Simulation summary

* ZrHfCTe (P-3m1), Ta substituting for Hf (Ta_Hf), 1 of 8 replaced: PBEsol N(E) within ~0.4 eV of EF 0.279 states/eV per atom
* Sn2Ge3 (C2/m): PBEsol lattice constant a 7.368 Å, unit-cell edge length b 4.254 Å, lattice constant c 17.73 Å
* MgPtNiAl (F-43m), (110) surface, 8.5 Å film: SevenNet-0 (machine-learned potential) surface energy γ 1.16 J/m^2
* NaP, (001)-oriented film, thickness ≈ 10 Å, K substituted for the outermost Na: TASK ionization energy 1.07 eV
* Ni4Ir3 (I4/mmm), neutral N in an interstitial position (N_i), periodic cell with 35 atoms: PBEsol max. displacement of host atoms 0.172 Å
* V5Cu (Cmmm), (010) surface, 12.0 Å film: PBEsol surface energy γ 3.14 J/m^2
* CuBC4N4 (P-43m), Mo substituting for Cu, 1 in 4: BLYP+U net spin magnetic moment per cell 0.997 μ_B, maximum spin magnetic moment on a single atom 0.401 μ_B
* MgCdZnSe3 (Imm2), neutral Cd vacancy, 30-atom cell: PBEsol (remark: doubtful) net spin magnetic moment per cell 0.148 μ_B, maximum spin magnetic moment on a single atom 0.151 μ_B
* M-YTaO4 (C2/c), Br substituting for O (3-fold site), 1 in 16: DD-PBE0 calculated widest gap in the density of states around EF 3.252 eV, calculated occupied-unoccupied gap 1.990 eV, net spin magnetic moment per cell 1 μ_B; vs experiment: undoped YTaO4 (C2/c): band gap = 5.0 eV (transmittance)
* VCs2Br6 (Fm-3m), Pb substituting for vanadium (Pb_V), 1 of 4 replaced: N12-SX (remark: doubtful) calculated widest gap in the density of states around EF 1.399 eV, calculated occupied-unoccupied gap 1.399 eV
* Sn3O4 (P21/c): r2SCAN+rVV10 mh* (harmonic average over directions) 2.408 m₀
* GaAgBr2I2 (P1), neutral Ga antisite on the Ag site (Ga_Ag), periodic cell with 30 atoms: RS-DDH+SOC calculated widest gap in the density of states around EF 4.432 eV, calculated occupied-unoccupied gap 4.432 eV
* CdCoOS (P4/nmm): HSE06 calculated VBM–CBM gap 0.00 eV
* AgPd14Cr (P4/mmm), neutral B in an interstitial position (B_i), relative to the pure elements, supercell of 32 atoms: PBEsol formation energy -1.00 eV
* HfZrW2Ag2 (Imma): HSE06 (remark: doubtful: it includes the strain energy of another functional's geometry) E_f 0.00 eV atom⁻¹
* scheelite-type ScVO4 (I41/a), Nb substituting for Sc, 1 in 8: LDA (remark: doubtful: it includes the strain energy of another functional's geometry) substitution energy E_sub 3.12 eV
* Y6Sc6ON11 (P1), far pair: HSE06 calculated widest gap in the density of states around EF 1.065 eV, calculated occupied-unoccupied gap 0.000 eV
* LiCN4H2O, Si substituting for C (Si_C) in a sheet, 1 of 4 replaced: PBEsol (remark: doubtful: the cell isn't fully relaxed) EA 2.16 eV
* Pd7Ru (Fm-3m), Mo substituting for Ru (Mo_Ru), 1 of 4 replaced: r2SCAN (remark: doubtful) substitution energy E_sub -0.81 eV
* CaMgAsO4F (C2/c), P substituting for As, 1 in 4: PET-OMat-S (machine-learned potential) substitution energy E_sub -3.87 eV
* ZnWO4 (P2/c), Ni substituting for Zn, 1 in 4: PBEsol net spin magnetic moment per cell 2 μ_B, maximum spin magnetic moment on a single atom 1.536 μ_B
* TiLaO3 (001) surface (C2/m), slab thickness = 5.8 Å: r2SCAN EA 2.43 eV
* Mo3Ag (Cmmm), (010) surface, 8.7 Å film: HSE06 N(E) within ~0.2 eV of EF 0.596 states/eV per atom
* Cu4Cd2Si2Te7Se (P1): r2SCAN mean bond length at the Se site for 4-fold coordination 2.503 Å
* Zn2SiO4 (I-42m), (101) surface, 4.0 Å film: HSE12 ionization energy 8.29 eV
* GaZn2Rh (010) surface (P21/m), slab thickness = 4.1 Å: TM N(E) within ~0.2 eV of EF 0.676 states/eV per atom
* ZrCu2Ga (P63/mmc): PET-OMat-S (machine-learned potential) lowest optical-branch frequency at the BZ center (negative for an imaginary mode) 101.8 cm-1
* PdRhSrP2 (100) surface (I-4m2), slab thickness = 4.1 Å: r2SCAN+rVV10 surface energy γ 1.06 J/m^2
* Zn2Mg2SiGeO8 (Cm): LAK (remark: doubtful) mh* (harmonic average over directions) 3.380 m₀
* Pb7S5SeTe (Cm), neutral Se antisite on the S site (Se_S) (site 3 of 5), relative to the pure elements, supercell of 42 atoms: MS2 (remark: doubtful: it includes the strain energy of another functional's geometry) formation energy -0.02 eV
* V5Ba2O9 (P4/mmm), P substituting for O (P_O) (site 4 of 4), 1 of 18 replaced: r2SCAN N(E) within ~0.4 eV of EF 0.380 states/eV per atom
* Al2Mo3Ti3 (10-10) surface (R32), slab thickness = 10.2 Å: HSE06 N(E) within ~0.2 eV of EF 0.665 states/eV per atom